First-principles data

[r²SCAN+D3(BJ)] tetragonal O (oxygen) [P42/mnm] (remark: doubtful: two programs disagree under rVV10): volume = 18.0 Å³/atom
[HISS] trigonal MgPb3S4 [P3m1]: computed smallest direct gap = 2.285 eV, hole mass (harmonic mean over directions) = 0.795 m_e
[DFT-HSE06] rhombohedral LuCuO2 [R-3m]: lattice constant a = 3.453 Å, lattice constant c = 17.19 Å, density = 7.596 g/cm³, mean distance to the nearest neighbour = 1.933 Å
[DFT-HSE06] monoclinic Ga4PN2Sb [Pm]: shear modulus (Hill average) = 59.57 GPa, Young's modulus (Hill average) = 149.6 GPa, Poisson's ratio (Hill average) = 0.256, longitudinal speed of sound in a polycrystal = 5.623 km/s, transverse speed of sound in a polycrystal = 3.223 km/s, elastic Debye temperature = 417.6 K
[DFT-PBEsol] Lu2In2S [R-3m] (remark: without LO-TO splitting): highest zone-center phonon = 321 cm-1
[DFT-HSE06] WRhPt [Imm2]: volume = 14.6 Å³/atom
[DFT-HSE06] hexagonal RbAcTe2 [P63/mmc]: computed smallest direct gap = 2.993 eV
[r²SCANh] triclinic Se4I4Br3Cl [P1] (remark: doubtful: it includes the strain energy of another functional's geometry): energy of mixing from SeICl and SeIBr in the P1 structure = 1.557 meV/atom
[DFT-r2SCAN] monoclinic RbK3AuICl2 [Pm]: density = 3.333 g/cm³, mean distance to the nearest neighbour = 3.245 Å, lattice constant a = 8.116 Å, lattice constant b = 4.698 Å, lattice constant c = 8.247 Å, β of the conventional cell = 108.8 °
[DFT-PBEsol] tetragonal MgMnSn [P4/nmm]: density of states within about 0.4 eV of the Fermi level = 0.595 states/eV per atom, shear modulus (Hill average) = 26.84 GPa, Young's modulus (Hill average) = 70.15 GPa, highest zone-centre vibration of the computed cell = 260.7 cm⁻¹, largest spin moment on one atom = 3.126 μB, Poisson's ratio (Hill average) = 0.307
[DFT-r2SCAN] Ag2AsS3 [Imm2]: volume = 22.3 Å³/atom
[HISS] LiNbO3-type MgTiO3 [R3c]: computed band gap = 6.00 eV [experiment: MgTiO3 (R-3): band gap = 3.7 eV (298 K)]
[DFT-r2SCAN] Bi2AsSe2 [C2/m] (remark: doubtful: the gap is so narrow that the bands may be inverted): hole mass (harmonic mean over directions) = 0.316 m_e
[vdW-DF2] orthorhombic CuPb2P3 [Imm2]: formation energy = 0.10 eV/atom
[DD-r²SCANH] LaPbSbO6 [P312], on the lattice of LaSnSbO6: computed smallest direct gap = 5.215 eV
[vdW-DF2] tetragonal RuWCN [I41md], keeping the TiWCN lattice: density of states within about 0.2 eV of the Fermi level = 0.978 states/eV per atom
[DFT-r2SCAN] tetragonal GaAl4N2As3 [I-4m2], keeping the GaAl4N2P3 lattice (remark: without LO-TO splitting): highest zone-center phonon = 601 cm-1
[DFT-PBEsol] CuAlCl4 [I-4]: computed smallest direct gap = 2.838 eV [experiment: CuAlCl4 (P-42c): optical gap = 4.3 eV (powder, diffuse reflectance edge)]
[DFT-r2SCAN] Ca2AuO2Br [R-3m], -1.5% biaxial strain in the (0001) plane: volume = 19.4 Å³/atom
[mBEEF] cubic LiMoOsAl [F-43m]: density of states within about 0.2 eV of the Fermi level = 0.104 states/eV per atom
[MACE-MPA-0 (machine-learned potential)] MgGe3S2Se2 [R-3m]: shear modulus (Hill average) = 31.94 GPa, Young's modulus (Hill average) = 82.43 GPa, elastic constant C11 = 103.8 GPa, elastic constant C12 = 39.27 GPa, elastic constant C13 = 50.93 GPa, elastic constant C33 = 100.6 GPa
[PBEsol+DMFT] orthorhombic Cs2CoRhS4 [Imm2]: largest lasting moment of a d shell in the paramagnet = 0.856 μB, largest instantaneous moment of a d shell = 1.653 μB, mass enhancement of the quasiparticles = 1.707
[DFT-HSE06] monoclinic Na2YBiO4 [P2/m]: lowest optical phonon at the zone centre (negative if imaginary) = -39.78 cm⁻¹
[PET-OMAD-S (machine-learned potential)] rhombohedral In2Al3P3As2 [R3m]: bulk modulus = 69 GPa